According to r2SCAN, cubic CaO₃Si perovskite in #221 (+2% uniaxial strain along [001], other dimensions held) (remark: without LO-TO splitting) has a highest-frequency Γ mode without LO–TO splitting of 728 cm-1.
At the PBEsol level, Ge₇Si in #8 (+2.25% shear strain between [100] and [010]) (remark: without LO-TO splitting) shows a highest-frequency Γ mode without LO–TO splitting of 384 cm-1.
According to HSE06, 3R-AgGaO₂ (+2% uniaxial strain along [11-20], other dimensions held) (remark: without LO-TO splitting) has a highest-frequency Γ mode without LO–TO splitting of 663 cm-1. In the lab, unstrained AgGaO2 (3-layer polytype, R-3m) shows a highest zone-centre phonon of 674 cm⁻¹ (powder, Raman).
According to r2SCAN, Au₄Cs₄SSe₂Te in #44 (on the lattice of Rb4Au4Se2TeS) (remark: without LO-TO splitting) has a highest-frequency Γ mode without LO–TO splitting of 331 cm-1.
At the PBEsol level, BLi₃N₂ in #136 (at 15 GPa) (remark: without LO-TO splitting) shows a highest-frequency Γ mode without LO–TO splitting of 1798 cm-1.
At the HSE06 level, Al₃Cu₂ in #164 (remark: without LO-TO splitting) shows a highest-frequency Γ mode without LO–TO splitting of 354 cm-1.
At the PBEsol level, CaPtPb2O6 in Cmmm (+4.5% uniaxial strain along [100], other dimensions held) (remark: without LO-TO splitting) shows a highest-frequency Γ mode without LO–TO splitting of 562 cm-1.
At the SevenNet-l3i5 (machine-learned potential) level, Al₂Co in #225 (remark: without LO-TO splitting) shows a highest-frequency Γ mode without LO–TO splitting of 277 cm-1.
At the PBEsol level, Al₂BGaN₄ in #82 (remark: without LO-TO splitting) shows a highest-frequency Γ mode without LO–TO splitting of 788 cm-1.
At the PBEsol level, OsRuFe2P8 in C2/m (+2% uniaxial strain along [001], other dimensions held) (remark: without LO-TO splitting) shows a highest-frequency Γ mode without LO–TO splitting of 494 cm-1.
According to r2SCAN, Cu2ZnSiS4 in Pc (+1.5% biaxial strain in the (001) plane) (remark: without LO-TO splitting) has a highest-frequency Γ mode without LO–TO splitting of 497 cm-1.
At the PBEsol level, Au₄Sc in #87 (remark: without LO-TO splitting) shows a highest-frequency Γ mode without LO–TO splitting of 221 cm-1.
At the PET-OMAD-S (machine-learned potential) level, Al₂La₆NO in #225 (remark: without LO-TO splitting) shows a highest-frequency Γ mode without LO–TO splitting of 348 cm-1.
According to HSE06, B₂NRh₂Sr in #139 (remark: without LO-TO splitting) has a highest-frequency Γ mode without LO–TO splitting of 1186 cm-1.
At the PBEsol level, BMn₂ in #140 (remark: without LO-TO splitting) shows a highest-frequency Γ mode without LO–TO splitting of 636 cm-1.
According to PBEsol, Cd₅S₄Se₂Zn in #8 (remark: without LO-TO splitting) has a highest-frequency Γ mode without LO–TO splitting of 294 cm-1.